DFT results

ThZrTiO6 in Cm by HSE06 → cell volume per atom 13.7 Å3/atom
SrAlB2O6 in #148, at a pressure of 4 GPa by r²SCAN → cell volume per atom 10.4 Å3/atom
CoNi2Cu3Al6 in Pm, +3% biaxial strain in the (001) plane by r²SCAN (remark: doubtful) → elastic strain energy 15.76 meV/atom, average in-plane stress (tensile positive) 6.661 GPa
LaInGa in #194 by PBEsol → D(E) averaged from about 0.2 eV below to about 0.2 eV above E_F 0.581 states/eV per atom
Ta3Mn8Cd in P3m1 by MACE-MPA-0 (machine-learned potential) → elastic constant C44 60.30 GPa, ν_H 0.349, polycrystalline longitudinal elastic wave velocity v_l 4.984 km s⁻¹, transverse elastic wave velocity in the polycrystal 2.399 km s⁻¹, Debye temperature derived from elastic moduli 339.3 K
SrAuSe2 in #12 by PBEsol (remark: doubtful: the cells may differ in a second way, such as a distortion that only some of them made, so their differences needn't come from the stated change) → cell volume per atom 25.4 Å3/atom
MgCd4O5 in I4/m by MS1 (remark: doubtful: it includes the strain energy of another functional's geometry) → enthalpy of formation -1.35 eV atom⁻¹
monoclinic AgCNS by GW (G₀W₀@r2SCAN) → calculated electronic band gap 3.82 eV; vs expt.: AgCNS (C2/c): band gap 3.4 eV (powder, nanostructure, diffuse reflectance)
Pb2MgSe3 in #71, (001) biaxial strain, ε = +3% by EV93 → electron effective mass m* 0.23 m0
Ag8Ga in I4/mmm by WC (remark: doubtful) → D(E) averaged from about 0.2 eV below to about 0.2 eV above E_F 0.304 states/eV per atom
Na2Ba2UO2S4 in #2 by r²SCAN → calculated electronic band gap 1.43 eV
HfTiRh6In4 in #38, (001) biaxial strain, ε = +1% by r²SCAN → d_max from Rh to its first coordination shell 3.473 angstrom, lattice strain perpendicular to the (001) planes -1.090 %
zirconium dioxide (ZrO2) in #152 by PBEsol → cell volume per atom 25.0 Å3/atom; vs expt.: ZrO2 (P21/c): volume 11.72 Å³/atom (diffraction)
K3Ba6SbAs2O3 in C2/m by HSE06 → cell volume per atom 29.4 Å3/atom
WMoSSe3 in #6, under uniaxial strain of -1.6% in the [010] direction by GFN1-xTB (tight binding) (remark: doubtful: it relaxed to a cell whose proportions differ from the given one's by over 8%) → cell volume per atom 18.5 Å3/atom
Cu3Mo13 in #38, [100]–[001] shear strain: +2.25% by r²SCAN → D(E) averaged from about 0.4 eV below to about 0.4 eV above E_F 0.769 states/eV per atom, elastic strain energy 2.428 meV/atom, shear component of the stress tensor 2.307 GPa
Fe2Ga2Se5 in #164, at the lattice parameters of Fe2Ga2S5 by PBEsol+SOC → D(E) averaged from about 0.2 eV below to about 0.2 eV above E_F 0.879 states/eV per atom, maximum atom-resolved spin moment 2.671 Bohr magnetons, largest single-atom μ_orb (magnitude) 0.161 Bohr magnetons
YGaCO in #166 by HSE06 → calculated smallest direct gap 2.610 eV
Hf3Mo2C2N3 in #160, at the lattice parameters of Hf3Cr2C2N3 by r²SCAN → D(E) averaged from about 0.2 eV below to about 0.2 eV above E_F 0.409 states/eV per atom
C18H18Br2N2O2 in #2, at a pressure of 2 GPa by LDA → calculated smallest direct gap 3.028 eV
strontium orthostannate (Sr2SnO4) in #139, at a pressure of 15 GPa by SOGGA → calculated smallest direct gap 4.131 eV; vs expt.: Sr2SnO4 (Cmce) at ambient pressure: optical gap 4.6 eV (roughly, at an unstated temperature, by optical absorption)
Ba2Pt4Sn3Bi in #115 by r²SCAN → theoretical density 10.83 g/cc, mean nearest-neighbour distance 2.888 angstrom, lattice constant a 4.836 angstrom, cell parameter along the c axis 10.62 angstrom, mean radius of the first coordination shell around the platinum site 2.744 angstrom
V2NbGa2 in #127, under uniaxial strain of -1.6% in the [110] direction by r2SCAN+SOC → calculated electronic band gap 0.00 eV
NiGe in P213, -1% uniaxial strain along [111] by PET-MAD-S 1.6 (machine-learned potential) → elastic strain energy 0.432 meV/atom, longitudinal stress in uniaxial tension (+) or compression (−) -1.028 GPa